Calculated properties

r2SCAN+D3(BJ) gives ZrS2O6 (P-3m1) a volume per atom of 15 Å³/atom.
r²SCAN predicts that SrBa₂I₆ (No. 189) (-0.8% [112̄0] uniaxial strain) has a volume per atom of 41 Å³/atom.
PBEsol gives Na2Ga2SeTe3 (Fmm2) (-1.2% biaxial strain in the (010) plane) a volume per atom of 26 Å³/atom.
PBEsol predicts that CuCaAsF (No. 129) (-0.5% [100] uniaxial strain) has a volume per atom of 16 Å³/atom.
r²SCAN predicts that Ni₈Pt₂Pd (No. 12) has a volume per atom of 12 Å³/atom.
optPBE-vdW gives silver orthovanadate (Ag₃VO₄) (No. 215) a volume per atom of 16 Å³/atom. In the lab, Ag3VO4 (C2/c) shows a volume of 14.58 Å³/atom (100 K, diffraction).
HSE06 gives CuPd₆ (No. 12) a volume per atom of 15 Å³/atom.
MACE-MPA-0 (machine-learned potential) gives Co4RuNiAl2 (Cmmm) a volume per atom of 12 Å³/atom.
PET-OMat-S (machine-learned potential) predicts that Ag₂CoSc₃ (No. 65) has a volume per atom of 19 Å³/atom.
PBEsol predicts that Ge3AsO4F3 (R3) (at 2 GPa) has a volume per atom of 15 Å³/atom.
r²SCAN gives IrAl7 (Fm-3m) a volume per atom of 15 Å³/atom.
GFN1-xTB (tight binding) gives In₄BP₅ (No. 119) a volume per atom of 23 Å³/atom.
mBEEF predicts that BaSrTl2I6 (R3) (+4.5% uniaxial strain along [0001]) has a volume per atom of 52 Å³/atom.
LDA gives Be6CdHgTe8 (F-43m) a volume per atom of 24 Å³/atom.
r2SCAN+D3(BJ) predicts that Hf₃S₄Te₂ (No. 12) has a volume per atom of 26 Å³/atom.
SevenNet-l3i5 (machine-learned potential) gives Pb₂Sn₂GeSTe₄ (No. 44) (biaxially strained by -0.5% in the (001) plane) a volume per atom of 32 Å³/atom.
HSE06 predicts that BaPdBi2 (Cmcm) has a volume per atom of 31 Å³/atom.
PBEsol predicts that Ta₂Lu₃Y₃O₁₄ (No. 5) has a volume per atom of 13 Å³/atom.
HSE06 gives Pb₂Cu₂Ce (No. 139) a volume per atom of 23 Å³/atom.
r²SCAN predicts that AuPt₂La₆ (No. 162) has a volume per atom of 35 Å³/atom.
HSE06+D3 predicts that SiCl₃ (No. 148) has a volume per atom of 32 Å³/atom.
MACE-MPA-0 (machine-learned potential) gives WGe (No. 129) a volume per atom of 15 Å³/atom.
r²SCAN predicts that Zn₃Hg₃Se₄Te₂ (No. 156) has a volume per atom of 28 Å³/atom.
PBEsol gives WVO₅ (No. 15) a volume per atom of 14 Å³/atom.
r²SCAN gives Ga₂Cr₅C₃ (No. 166) (P = 8 GPa) a volume per atom of 10 Å³/atom.
optPBE-vdW predicts that RuLaBa₂O₆ (No. 148) has a volume per atom of 16 Å³/atom. As measured, RuLaBa2O6 (P-1) has a volume of 15.59 Å³/atom (diffraction).
PBEsol predicts that Sn₃Pb₃Se₂Te₄ (No. 12) has a volume per atom of 31 Å³/atom.
r²SCAN predicts that Sn₆Ge₃Si₅ (No. 160) has a volume per atom of 27 Å³/atom.
LDA predicts that IrRe₃ (No. 221) has a volume per atom of 14 Å³/atom.
r²SCAN gives PbTi₅ (No. 65) (biaxially strained by -0.5% in the (001) plane) a volume per atom of 18 Å³/atom.
SevenNet-l3i5 (machine-learned potential) gives BaSr3S4 (P4/mmm) a volume per atom of 29 Å³/atom.
SevenNet-0 (machine-learned potential) gives SnNi₆Ca₂C (No. 166) (biaxially strained by -1.2% in the (0001) plane) a volume per atom of 16 Å³/atom.